{"compound": "Cd3Zn3S5Se", "space_group": "P3m1", "method": "MACE-MPA-0 (machine-learned potential)", "remark": "without LO-TO splitting", "highest zone-center phonon frequency [cm⁻¹]": 309}
{"compound": "cubic praseodymium chromite", "space_group": "Pm3̄m", "method": "DFT (PBEsol)", "net magnetic moment [μB per atom]": 0.0}
{"compound": "monoclinic S₅Se₃Sn₂Zr₂", "space_group": "Pm", "method": "r2SCAN+D3(BJ)", "remark": "doubtful: the gap is so narrow that the bands may be crossed or inverted", "theoretical smallest direct gap [eV]": 0.841}
{"compound": "Sc3AlN4", "space_group": "Cmmm", "system": "+2% uniaxial strain along [001], other dimensions held", "method": "r2SCAN meta-GGA", "theoretical band gap [eV]": 0.6}
{"compound": "quartz (silica)", "space_group": "P3₂21", "system": "uniaxial [0001] strain of +1.5%", "observed": "unstrained SiO2 (P3221): volume = 12.55 Å³/atom (diffraction)", "method": "MACE-MPA-0 (machine-learned potential)", "volume [Å³ per atom]": 14}
{"compound": "trigonal C₄NbSi₂Ti", "space_group": "P3m1", "system": "-0.8% biaxial strain parallel to (0001)", "method": "DFT (PBEsol)", "density of states within about 0.2 eV of the Fermi level [states/eV per atom]": 0.317, "energy relative to the unstrained cell [meV/atom]": 2.068, "mean in-plane stress, positive in tension [GPa]": -3.394}
{"compound": "rhombohedral B₂LaS₆Sc", "space_group": "R3̄", "method": "SCAN", "hole mass (harmonic mean over directions) [m_e]": 0.727}
{"compound": "orthorhombic Nb₂Pd₃Se₈", "space_group": "Pbam", "method": "DFT (PBE)", "mean electron effective mass [electron masses]": 0.56}
{"compound": "rhombohedral H₂O₃Si₂", "space_group": "R3̄", "method": "PBE0@PBE", "theoretical smallest direct gap [eV]": 9.046}
{"compound": "orthorhombic GePt₂Si", "space_group": "Pmc2₁", "method": "WC", "remark": "doubtful: it includes the strain energy of another functional's geometry", "formation energy [eV per atom]": -0.6}
{"compound": "trigonal Bi₅SbSe₂Te₇", "space_group": "P3m1", "system": "+1% biaxial strain parallel to (0001)", "method": "rVV10", "remark": "doubtful: the gap is so narrow that the bands may be crossed or inverted", "theoretical band gap [eV]": 0.0}
{"compound": "hexagonal Li₇Mg", "space_group": "P6̄m2", "system": "+2.4% biaxial (0001) strain at constant perpendicular cell length", "method": "DFT-LDA", "remark": "doubtful: the k-mesh, or the interpolation on it, may be too coarse", "energy relative to the unstrained cell [meV/atom]": 2.320, "mean in-plane stress, positive in tension [GPa]": 0.967}